chalcopyrite CuGaTe2 in I-42d, on the r2SCAN+rVV10 structure by AFQMC, under hydrostatic pressure (remark: in a supercell of 8 atoms, carried to the infinite crystal by the RPA) → bulk modulus K 58 GPa [lab value: bulk modulus 44 GPa (chalcopyrite)]
fluorapatite (Ca5P3O12F) by BLYP → bulk modulus K 75 GPa [lab value: bulk modulus 98 GPa (fluorapatite)]
chalcopyrite GaAgSe2 by rVV10 → bulk modulus K 50 GPa [lab value: bulk modulus 59.8 GPa (chalcopyrite)]
zinc-blende HgTe by rev-vdW-DF2 → bulk modulus K 37 GPa [lab value: bulk modulus 42.3 GPa]
Au in Fm-3m by r²SCAN0 → bulk modulus K 153 GPa [lab value: bulk modulus 166 GPa (fcc)]
Ti3GeC2 in P63/mmc by rev-vdW-DF2 → bulk modulus K 183 GPa [lab value: bulk modulus 197 GPa (powder, diamond-anvil X-ray diffraction)]
hexagonal La2O3 in P-3m1 by MS2 → bulk modulus K 123 GPa [lab value: bulk modulus 113 GPa (A-type hexagonal)]
orthorhombic ZrCaO3 by optB88-vdW → bulk modulus K 157 GPa [lab value: bulk modulus 154 GPa (high-pressure diffraction)]
Pd by BLYP → bulk modulus K 133 GPa [lab value: bulk modulus 176 GPa (cast)]
rhombohedral As by PBE, Reuss's bound, as under hydrostatic pressure → bulk modulus K 26 GPa [lab value: bulk modulus 41.2 GPa (single crystal, single-crystal X-ray diffraction in helium at room temperature)]
Be4B in #129 by r²SCANh → bulk modulus K 141 GPa [lab value: bulk modulus 123 GPa (298 K, adiabatic)]
Co3O4 in #227 by PBE+U → bulk modulus K 201 GPa [lab value: bulk modulus 190.5 GPa (polycrystal, 295 K, resonant ultrasound spectroscopy)]